Calculated properties

PBEsol predicts that cesium trichlorovanadate(II) (CsVCl3) [P6_3/mmc, hexagonal] has an average volume per atom of 25.7 Å^3/atom. Experiment gives CsVCl3 (P63/mmc) a volume of 26.79 Å³/atom (diffraction).
PET-OMAD-S+D3(BJ) (machine-learned potential) gives wolframite-type magnesium wolframate [P2/c, monoclinic] (under uniaxial strain of -1.5% in the [010] direction) an average volume per atom of 10.7 Å^3/atom. In the lab, unstrained MgWO4 (P2/c) shows a volume of 10.98 Å³/atom (diffraction).
r2SCAN gives LaCoC2 [P41] an average volume per atom of 13.5 Å^3/atom.
LDA predicts that antifluorite Rb2O [Fm-3m] (at 1.5 GPa) has a theoretical min. direct gap of 2.146 eV.
PBEsol+SOC gives L12 Fe3Ge (under uniaxial strain of -1% in the [001] direction) a total magnetic moment per atom of 1.56 μB per atom. Experiment gives unstrained Fe3Ge (cubic L1_2 (ε1), Pm-3m) a saturation moment per atom of 1.65 μB (0 K).
HSE06 gives yttrium titanium fluoride (YTiF6) [Fm-3m, cubic] (-1% equibiaxial strain in (110)) a theoretical band-gap energy of 3.03 eV.
PBEsol gives magnesium cadmium zinc oxide (Mg2CdZnO4) [P3m1, trigonal] an effective mass of electrons of 0.24 mₑ.
SOGGA gives InB3N4 [Cm, monoclinic] (remark: doubtful) a harmonic average of the effective mass of holes over crystal directions of 0.911 mₑ.
PBEsol gives lanthanum yttrium arsenide (La5YAs6) [C2/m, monoclinic] a density of electronic states g(E) within roughly 0.4 eV on either side of the Fermi level of 0.170 states/eV per atom.
TASK gives potassium iron selenide (KFeSe2) [C2/c, monoclinic] (-1.5% equibiaxial strain in (001)) a highest spin magnetic moment among all atomic sites of 3.564 μB. As measured, unstrained KFeSe2 (C2/c) has an ordered moment of 3 μB (for Fe, moment perpendicular to chain).
MN12-SX predicts that C8H4N2Se2 [P2_1/c, monoclinic] (1.5 GPa) has a theoretical min. direct gap of 3.617 eV.
PBEsol predicts that cadmium tin telluride (CdSnTe2) [P4/mmm, tetragonal] has a single-crystal elastic constant C13 of 21.86 GPa, a single-crystal elastic constant C33 of 112.3 GPa, a single-crystal elastic constant C44 of 14.58 GPa, a VRH Poisson's ratio of 0.302, a polycrystalline longitudinal sound velocity of 3.445 km/s and a S-wave velocity of the polycrystalline material of 1.834 km/s.
optB88-vdW predicts that cadmium zinc telluride (CdZnTe2) [R3m, rhombohedral] (-2% equibiaxial strain in (0001)) has an E(ε) − E(0) of 5.895 meV atom⁻¹ and a mean in-plane normal stress in the tension-positive convention of -1.489 GPa.
PBEsol+DMFT predicts that niobium(IV) fluoride (NbF4) [I4/mmm, tetragonal] (+2% equibiaxial strain in (001)) has a maximum dynamically screened moment of a d shell in the paramagnetic state of 0.957 μB and a largest instantaneous d-electron local moment of 1.356 μB.
SCAN predicts that Pd2Si [P63/mmc] has a density of electronic states g(E) within roughly 0.2 eV on either side of the Fermi level of 0.425 states/eV per atom.
PET-OMat-S (machine-learned potential) predicts that Ti3VC2P2 [P-6m2, hexagonal] (P-6m2 site ordering, fraction of unlike pairs = 20%) has an average volume per atom of 12.2 Å^3/atom.
sX-LDA predicts that cadmium actinium oxide (CdAc2O4) [I4/mmm, tetragonal] has a theoretical band-gap energy of 1.81 eV.
PBEsol gives titanium iridium sulfide (Ti6IrS2) [P-62m, hexagonal] a density of electronic states g(E) within roughly 0.2 eV on either side of the Fermi level of 0.605 states/eV per atom.
PBEsol predicts that intermetallic Co8Mn3FeGa4 [Pm-3m, cubic] has an E_form of -0.24 eV atom⁻¹.
r2SCAN gives cesium lutetium cadmium sulfide (CsLuCdS3) [Cmcm, orthorhombic] an average volume per atom of 28.3 Å^3/atom.
r2SCAN gives intermetallic WMoRu5Ag [Amm2, orthorhombic] an E_form of 0.15 eV atom⁻¹.
HSE06 predicts that intermetallic Ti2InGa [P4/mmm, tetragonal] has a density of electronic states g(E) within roughly 0.2 eV on either side of the Fermi level of 0.370 states/eV per atom and a mean Fermi velocity ⟨vF⟩ of 6.281 10⁵ m/s.
HSE06 predicts that intermetallic Co4Pt5Cd [P4/mmm, tetragonal] (lattice fixed to that of Co4Pt5Zn) has a theoretical band-gap energy of 0.00 eV.
PET-MAD-S 1.6 (machine-learned potential) predicts that intermetallic RuZn7 [Fm-3m, cubic] (under uniaxial strain of +2% in the [001] direction) has an E(ε) − E(0) of 1.400 meV atom⁻¹ and a uniaxial tensile stress (negative in compression) of 1.577 GPa.
PBEsol predicts that intermetallic FeCo9Pd2 [P3m1, trigonal] (lattice fixed to that of FeCo9Ni2) has a total magnetic moment per atom of 1.43 μB per atom.
r2SCAN gives Pd8SbP2 [C2/m, monoclinic] (-1.5% equibiaxial strain in (100)) a density of electronic states g(E) within roughly 0.4 eV on either side of the Fermi level of 0.349 states/eV per atom, an E(ε) − E(0) of 5.597 meV atom⁻¹ and a mean in-plane normal stress in the tension-positive convention of -4.038 GPa.
HSE06 predicts that intermetallic Ba3Sc2Bi4 [C2/m, monoclinic] has a theoretical min. direct gap of 1.024 eV.
rVV10 gives CH4 [I-43m] (at 0.5 GPa) (remark: without LO-TO splitting) an ω_max(Γ) of 3072 1/cm.
PBEsol predicts that perovskite magnesium metagermanate has a G_Hill of 117.0 GPa, an isotropic Young's modulus in the Voigt–Reuss–Hill (VRH) scheme of 293.8 GPa, a VRH Poisson's ratio of 0.256, a polycrystalline longitudinal sound velocity of 8.282 km/s and a S-wave velocity of the polycrystalline material of 4.742 km/s. In the lab, MgGeO3 (ilmenite structure, R-3) shows a longitudinal speed of sound of 7.97 km/s (polycrystal) and a transverse speed of sound of 4.21 km/s (polycrystal).
MACE-MPA-0 (machine-learned potential) predicts that copper cadmium germanium sulfide (Cu2CdGeS4) [Ama2, orthorhombic] (remark: without LO-TO splitting) has an ω_max(Γ) of 323 1/cm. In the lab, Cu2CdGeS4 (Pmn21) shows a highest zone-centre phonon of 388 cm⁻¹ (powder, 295 K, micro-Raman).
RS-DDH gives magnesium lead chloride (Mg2PbCl6) [P-31m, trigonal] (+1.5% equibiaxial strain in (0001)) a theoretical band-gap energy of 6.21 eV.
PBEsol gives scandium yttrium gallium nitride (ScY2Ga2N5) [Imm2, orthorhombic] an effective mass of electrons of 0.28 mₑ.